Calculations on orthorhombic WMo₂Se₆ [#63] with DFT (r2SCAN) yield a net moment of 0.0 μB per atom.
Calculations on cubic Li₂S with r2SCAN+rVV10 yield an energy of formation of -1.5 eV per atom. Experiment gives Li2S (Fm-3m) a formation enthalpy of -441.4 kJ/mol (298.15 K).
Calculations on rhombohedral Zr₅Pb₂B₈ [#166] with DFT (r2SCAN) yield an elongation of the equilibrium shape of 1, a flatness of the equilibrium shape of 9.02, a share of the equilibrium shape on its main form of face of 83 %, a mean surface energy of the equilibrium shape of 0.57 J/m² and a sphericity of the equilibrium shape of 0.46.
With DFT (r2SCAN), we obtain for the (221) face of cubic FeIrGaGe [#216] a surface energy of 1.0 J/m².
With DFT (r2SCAN), we obtain for the (120) surface of perovskite SrIrO3 [Pnma] a work function of 4.6 eV. In experiments on SrIrO3 (orthorhombic perovskite, Pnma), the work function is 5.3 eV (film, XPS secondary electron cut-off).
With r2SCAN+rVV10, we obtain for the (001) face of orthorhombic V₂MoO₈ [#35] (remark: may be polar) a surface energy of 0.5 J/m².
Calculations on a P atom occupying a S lattice site (P_S) in triclinic Li₃AgZn₂In₂Al₂S₁₀ [#1] with the study of a defect (r2SCAN+rVV10, against HSE06's band edges) yield a defect's formation energy in mid-gap, under the growth that favours it of 2.52 eV.
Calculations on hexagonal Zr₂ReAl₃ [#194] with DFT (r2SCAN) yield a spin polarisation of the current, negative for the minority spin of 0.00 %, a lowest plasma frequency of any direction of 1.28 eV, a highest plasma frequency of any direction of 2.62 eV, a resistivity times mean free path of 50.1 10⁻¹⁶ Ω m², a resistivity times mean free path, along the best axis of 29.6 10⁻¹⁶ Ω m² and a resistivity times mean free path, along the worst axis of 76.6 10⁻¹⁶ Ω m².
With hybrid DFT (HSE06), we obtain for tetragonal Ba₂La₂Cu₂Ti₂O₁₁ [#123] a computed least direct gap of 3.28 eV.
Calculations on the (001) surface of SnSiS4 [I-4] with DFT (r2SCAN) yield a surface energy of 0.6 J/m².
Calculations on orthorhombic KVO₂(OH)₂ [#19] with DFT (r2SCAN) yield a density of 2.42 g/cm³, an energy above competing phases of 29 meV/atom and a cohesive energy of 4.65 eV/atom.
With DFT (r2SCAN), we obtain for tetragonal Ag₂CuTaTe₄ [#111] an energy of formation of -0.3 eV per atom.